filled skutterudite LaRu$_{4}$Sb$_{12}$ was studied in optB86b-vdW, where its elastic constant C33 equals 199 GPa, its elastic constant C44 equals 39.6 GPa and its elastic constant C66 equals 39.6 GPa. triclinic CuWO4 (P-1) was studied in HSE06+D3, where its elastic constant C33 equals 209 GPa, its elastic constant C44 equals 83.7 GPa and its elastic constant C66 equals 80.4 GPa. tetragonal lead bromofluoride (P4/nmm, no. 129) was studied in rVV10, where its elastic constant C33 equals 48.4 GPa, its elastic constant C44 equals 19.6 GPa and its elastic constant C66 equals 28.4 GPa. Within vdW-DF3-opt2, Zr3Al (Pm-3m) is found to have an elastic constant C33 of 153 GPa, an elastic constant C44 of 76.9 GPa and an elastic constant C66 of 76.9 GPa. Within MS2, Bi2ZnB2O7 (Pba2) is found to have an elastic constant C33 of 178 GPa, an elastic constant C44 of 56.9 GPa and an elastic constant C66 of 47.3 GPa. Within rVV10, spinel iron(II) chromite is found to have an elastic constant C33 of 230 GPa, an elastic constant C44 of 72.7 GPa and an elastic constant C66 of 72.7 GPa. When FeCr2O4 (Fd-3m) is measured, the C44 is 116.7 GPa (chromite, single crystal, 298 K). Ni3Si (Pm-3m) was studied in r2SCAN0, where its elastic constant C33 equals 376 GPa, its elastic constant C44 equals 177 GPa and its elastic constant C66 equals 177 GPa. Ti2GeC MAX phase (P63/mmc) was studied in revPBE, where its elastic constant C33 equals 277 GPa, its elastic constant C44 equals 111 GPa and its elastic constant C66 equals 102 GPa. Within HSEsol, calcite-type magnesium carbonate is found to have an elastic constant C33 of 160 GPa, an elastic constant C44 of 59.9 GPa and an elastic constant C66 of 96.7 GPa. As measured, it has a C33 of 156 GPa (ultrasonic), a C44 of 54.8 GPa (magnesite, 298 K) and a C66 of 93 GPa (Brillouin scattering). zircon-type erbium vanadate was studied in revPBE, where its elastic constant C33 equals 286 GPa, its elastic constant C44 equals 43.9 GPa and its elastic constant C66 equals 21.2 GPa. Measurements on ErVO4 (I41/amd) find a C33 of 313 GPa (Brillouin scattering), a C44 of 50.1 GPa (Brillouin scattering) and a C66 of 17.7 GPa (Brillouin scattering). monoclinic calcium titanosilicate (C2/c, no. 15) was studied in BLYP, where its elastic constant C33 equals 231 GPa, its elastic constant C44 equals 56.6 GPa and its elastic constant C66 equals 71.0 GPa. Within r2SCAN, PbFeO(BO3) (Pnma) is found to have an elastic constant C33 of 117 GPa, an elastic constant C44 of 69.4 GPa and an elastic constant C66 of 44.9 GPa.